DFT results

compound & space group & case & method & remark & result & experiment \\
\hline
InAu₃Sc₄ & R3̄m & -1% biaxial strain parallel to (101̄0) & PET-OMat-S (machine-learned potential) & without LO-TO splitting & highest-frequency Γ mode without LO–TO splitting 210 cm⁻¹ & - \\
YZn2Ge & P4/mmm & +2.4% biaxial strain in the (001) plane & AM05 & - & electronic density of states near the Fermi level (within about 0.2 eV) 0.295 states/eV per atom; average vF 8.829 10⁵ m/s; ΔE vs. the undeformed cell 11.97 meV/atom; average in-plane stress (tensile positive) 4.170 GPa & - \\
Al₄N₂PAs & Pm & - & DFT-PBEsol & without LO-TO splitting & highest-frequency Γ mode without LO–TO splitting 647 cm⁻¹ & - \\
Nb₂O₂IBr₃ & P1 & - & HSE06+D3(BJ) & doubtful & directional harmonic mean hole mass ⟨1/mh*⟩⁻¹ 7.446 m_e & - \\
SrBaNI & P-6m2 & - & TASK & - & electron band mass 0.68 m_e & - \\
Zn₂Cd₃Se₃STe & Cm & uniaxially strained by -1% along [010] & Stillinger-Weber (force field) & - & ΔE vs. the undeformed cell 0.713 meV/atom; uniaxial stress (+ tensile, − compressive) -0.869 GPa & - \\
Al₄GaSb₅ & Cm & - & DFT-PBEsol & - & average volume per atom 29.1 A^3/atom & - \\
MgVO2 & C2/m & +2% uniaxial strain along [100] & LC-ωPBE & - & net spin moment 0.00 μB/atom & - \\
Zn₂Pb₃Se₅ & R3m & +2% biaxial strain in (0001), no Poisson relaxation & rVV10 & - & ΔE vs. the undeformed cell 6.831 meV/atom; average in-plane stress (tensile positive) 1.832 GPa & - \\
Al₆N₂P₃As & P3m1 & - & WC & - & average volume per atom 17.2 A^3/atom & - \\
Bi₃SbO₄F₄ & Cm & - & HSE06+D3(BJ) & - & calculated minimum direct band gap 4.407 eV; polycrystalline shear modulus in the Voigt-Reuss-Hill approximation 29.73 GPa; E_VRH 74.14 GPa; Hill-averaged Poisson ratio 0.247 & - \\
tetragonal perovskite barium plumbate & - & - & hybrid DFT (HSE06) & - & average volume per atom 15.5 A^3/atom & BaPbO3 (C2/m): volume 15.47 Å³/atom (diffraction) \\
cuprous cyanide & R3m & - & r2SCAN+D3(BJ)-ATM & doubtful: it relaxed to a cell whose proportions differ from the given one's by over 8% & average volume per atom 15.3 A^3/atom & - \\
In₂MgP₂ & R3̄m & - & DFT-PBEsol & without LO-TO splitting & highest-frequency Γ mode without LO–TO splitting 277 cm⁻¹ & - \\
Al₂ScN₃ & I4̄m2 & uniaxially strained by -1.5% along [100] & DFT-PBEsol & - & ΔE vs. the undeformed cell 2.071 meV/atom; uniaxial stress (+ tensile, − compressive) -3.715 GPa & - \\
NaAlSe2 & C2/c & -0.8% biaxial strain in the (001) plane & hybrid DFT (HSE06) & - & cell length a 8.692 Å; length of lattice vector b 9.279 Å; unit cell dimension c 6.237 Å; D_calc 3.408 g/cm^3; ⟨dNN⟩ 2.537 Å; min. Al–1NN distance 2.398 Å & - \\